According to DFT-r2SCAN, Mg3Se2Te [Cm] has a volume per atom of 29 Å3/atom.

In the lab, undoped CdP2 (P43212) shows a band gap of 2.02 eV (single crystal, 293 K). According to RS-DDH, Mn substituting for P (site 2 of 2) in CdP2 [Pna21] (1 in 16) has a calculated maximum bandgap in the neighbourhood of the Fermi energy of 1.118 eV, a calculated gap between the highest occupied and lowest unoccupied levels of 1.118 eV, a total magnetization of the cell of 4 μ_B and a largest local magnetic moment (spin contribution) of 3.937 μ_B.